Simulation summary

PBEsol run on orthorhombic Ni₃CoSi₈ in Pmmm, no. 47, +2.4% uniaxial strain parallel to [001] finished: volume = 12.9 Å³/atom
PBEsol run on tetragonal Li₃TlH₈N₄ in I-4, no. 82 finished: volume = 10.3 Å³/atom
MACE-MPA-0 (machine-learned potential) run on hexagonal Pb₂InAg in P-6m2, no. 187 finished: volume = 29.5 Å³/atom
PBEsol run on tetragonal Ga₈Ru₄Gd in I4/mmm, no. 139, -1.5% (001) biaxial strain finished: volume = 15.3 Å³/atom
r2SCAN run on PbSnSSe in Amm2 finished: volume = 27.1 Å³/atom
PET-MAD-S 1.6 (machine-learned potential) run on orthorhombic Mo₅Ti₃N₈ in Pmm2, no. 25, -1.5% uniaxial strain parallel to [001] finished: volume = 9.8 Å³/atom
r2SCAN run on CsCl-type TlI in Pm-3m finished: volume = 38.2 Å³/atom; vs experiment: volume 36.99 Å³/atom (diffraction)
PET-MAD-S 1.6 (machine-learned potential) run on monoclinic B₃As₂Sb in Cm, no. 8 finished: volume = 15.1 Å³/atom